First-principles data

formula & symmetry & theory & remark & result & lab value \\
\hline
Nowotny–Juza LiCdP & - & BLYP & - & a-axis lattice constant 6.245 Å & a = 6.089 Å (powder X-ray diffraction) \\
W & - & HSE06+D3 & - & a-axis lattice constant 3.130 Å & a = 3.16 Å (bcc, pyrolytic deposit) \\
TlGaTe2 & I4/mcm & r²SCAN & - & a-axis lattice constant 8.591 Å; lattice parameter c 6.885 Å & a = 8.429, c = 6.865 Å (diffraction) \\
CaSnSiO$_5$ & C2/c, no. 15 & LDA & - & a-axis lattice constant 6.599 Å; b-axis lattice constant 8.833 Å; lattice parameter c 7.082 Å; β 113.29 ° & a = 6.668 Å (X-ray diffraction, on the paper's own axes) \\
spinel Co$_3$S$_4$ & - & HSE06+D3 & - & a-axis lattice constant 9.437 Å & a = 9.401 Å (linnaeite, spinel type, 298 K, X-ray diffraction) \\
RbBi2 & Fd-3m & PBE0 & - & a-axis lattice constant 9.634 Å & a = 9.609 Å (C15) \\
wurtzite MgTe & - & r²SCAN & - & a-axis lattice constant 4.589 Å; lattice parameter c 7.451 Å & a = 4.53, c = 7.36 Å (wurtzite (B4)) \\
C15 MgCu$_2$ & - & OFR2 & - & a-axis lattice constant 6.918 Å & a = 7.048 Å (C15) \\
CrB-type HfPt & - & vdW-DF-cx & - & a-axis lattice constant 3.352 Å; b-axis lattice constant 10.246 Å; lattice parameter c 4.269 Å & - \\
SrIn$_2$O$_4$ & Pnma, no. 62 & PBEsol & - & a-axis lattice constant 9.807 Å; b-axis lattice constant 3.275 Å; lattice parameter c 11.501 Å & a = 9.809, b = 3.265, c = 11.449 Å (diffraction, on the paper's own axes) \\
CsSc(SeO$_3$)$_2$ & Pnma, no. 62 & revPBE & it relaxed far from the starting structure & a-axis lattice constant 18.473 Å; b-axis lattice constant 5.725 Å; lattice parameter c 7.444 Å & a = 17.48, b = 5.604, c = 6.992 Å (298 K, diffraction, on the paper's own axes) \\
HoAu$_2$ & I4/mmm, no. 139 & rev-vdW-DF2 & - & a-axis lattice constant 3.694 Å; lattice parameter c 8.969 Å & a = 3.677, c = 8.94 Å (diffraction) \\
pyrochlore AgSbO$_3$ & - & HSE06+D3 & - & a-axis lattice constant 10.211 Å & a = 10.244 Å (298 K, diffraction) \\
Ruddlesden-Popper Ba$_3$Zr$_2$S$_7$ & P4$_2$/mnm, no. 136 & BLYP & - & a-axis lattice constant 7.268 Å; lattice parameter c 25.825 Å & a = 7.071, c = 25.418 Å (n=2 Ruddlesden-Popper, tetragonal, single crystal, 100 K, single-crystal X-ray diffraction) \\
Cu3N & Pm-3m & vdW-DF3-opt2 & - & a-axis lattice constant 3.803 Å & a = 3.807 Å (ReO3 type) \\
BaZnF$_4$ & Cmc2$_1$, no. 36 & r2SCAN0 & - & a-axis lattice constant 4.184 Å; b-axis lattice constant 14.467 Å; lattice parameter c 5.810 Å & a = 4.194, b = 14.539, c = 5.84 Å (150 K, diffraction, on the paper's own axes) \\